How well do first-principles methods describe LuNi2B2C (I4/mmm)?

Plasma energy: calculated: DFT (r2SCAN) 4.8 eV; DFT (PBE) 4.647 eV; DFT (PBEsol) 4.683 eV | lab: 4 eV (quoted from Bommeli et al. 1997)
C44: calculated: DFT (PBEsol) 59 GPa; MS2 64.4 GPa; PBE0 67.4 GPa; revPBE 54.4 GPa; DFT (PBE) 56.3 GPa; DFT-LDA 61.7 GPa; BEEF-vdW 53.2 GPa; hybrid DFT (HSE06) 65.1 GPa; LAK 62.8 GPa; RPBE 53.8 GPa; DFT (r2SCAN) 61.8 GPa; optB88-vdW 55.4 GPa; rVV10 53.9 GPa; vdW-DF2 48.2 GPa | lab: 59.7 GPa (77 K, ultrasonic phase method)
Band gap: calculated: DFT-LDA 0.00 eV; hybrid DFT (HSE06) 0.00 eV; PBE+SOC 0.00 eV; DFT (r2SCAN) 0.00 eV; rSCAN 0.00 eV; optB88-vdW 0.00 eV; PW91 0.00 eV; WC 0.00 eV; DFT (PBEsol) 0.00 eV; PBEsol+DMFT 0.00 eV; AM05 0.00 eV; SCAN+rVV10 0.00 eV; MS2 0.00 eV; DFT (PBE) 0.00 eV | lab: 0 eV (a metal, no gap)
C33: calculated: r²SCAN+D3 343 GPa; RPBE 296 GPa; DFT-LDA 347 GPa; LAK 336 GPa; DFT (PBE) 310 GPa; optB86b-vdW 314 GPa; PBE0 277 GPa; hybrid DFT (HSE06) 283 GPa; vdW-DF-cx 320 GPa; BEEF-vdW 297 GPa; AM05 327 GPa; DFT (r2SCAN) 337 GPa; B3LYP 262 GPa; DFT (PBEsol) 325.1 GPa | lab: 306.8 GPa (77 K, ultrasonic phase method)
Lattice constant c: calculated: B3LYP 10.42 Å; PBE0 10.33 Å; PBE+D3 10.47 Å; vdW-DF-cx 10.51 Å; r²SCAN+D3 10.51 Å; hybrid DFT (HSE06) 10.38 Å; DFT (PBEsol) 10.47 Å; DFT-LDA 10.38 Å; DFT (PBE) 10.56 Å; revPBE+D3 10.45 Å; HSE06+D3 10.27 Å; r²SCAN+D4 10.52 Å; vdW-DF3-opt2 10.51 Å; DFT (r2SCAN) 10.54 Å | lab: 10.629 Å (298 K)
Lattice constant a: calculated: hybrid DFT (HSE06) 3.467 Å; PBE0 3.471 Å; DFT (PBE) 3.472 Å; DFT-LDA 3.402 Å; LAK 3.476 Å; optB86b-vdW 3.453 Å; AM05 3.429 Å; RPBE 3.498 Å; r²SCAN0 3.452 Å; DFT (r2SCAN) 3.439 Å; optB88-vdW 3.47 Å; r²SCANh 3.446 Å; DFT (PBEsol) 3.431 Å; MS2 3.437 Å | lab: 3.472 Å (298 K); 3.464 Å (diffraction); 3.462 Å (298 K); 3.463 Å (298 K)
C12: calculated: RPBE 146 GPa; LAK 179 GPa; DFT-LDA 192 GPa; r²SCAN+D3 180 GPa; DFT (r2SCAN) 173 GPa; DFT (PBEsol) 172.1 GPa; MS2 182 GPa; revPBE 149 GPa; vdW-DF-cx 174 GPa; B3LYP 136 GPa; vdW-DF3-opt2 169 GPa; DFT (PBE) 158 GPa; PBE0 158 GPa; hybrid DFT (HSE06) 158 GPa | lab: 163.4 GPa (77 K, ultrasonic phase method)
C11: calculated: DFT-LDA 317 GPa; PBE0 289 GPa; LAK 292 GPa; r²SCANh 302 GPa; RPBE 263 GPa; DFT (r2SCAN) 305 GPa; hybrid DFT (HSE06) 288 GPa; B3LYP 271 GPa; DFT (PBEsol) 299 GPa; vdW-DF3-opt2 285 GPa; revPBE 267 GPa; r²SCAN+D4 311 GPa; revPBE+D3 292 GPa; DFT (PBE) 278 GPa | lab: 293.9 GPa (77 K, ultrasonic phase method)
Debye temperature: calculated: hybrid DFT (HSE06) 454 K; BEEF-vdW 436 K; DFT (r2SCAN) 469 K; DFT-LDA 462 K; DFT (PBEsol) 455 K; r²SCAN+rVV10 470 K; vdW-DF-cx 448 K; revPBE 440 K; PBE0 450 K; DFT (PBE) 446 K; BLYP 427 K; vdW-DF3-opt2 447 K; r²SCAN+D4 472 K; rev-vdW-DF2 446 K | lab: 360 K (calorimetric, specific heat); 409 K (single crystal, 77 K, from elastic constants, from ultrasonic single-crystal elastic constants)
Resistivity at 300 K: calculated: DFT (r2SCAN) 41 μΩ cm; the Boltzmann equation for a metal (on r²SCAN's electron-phonon coupling, with PBEsol's spin-orbit correction) 44.34 μΩ cm; DFT (PBEsol) 39.12 μΩ cm | lab: 36 μΩ cm (single crystal, 300 K, dc transport)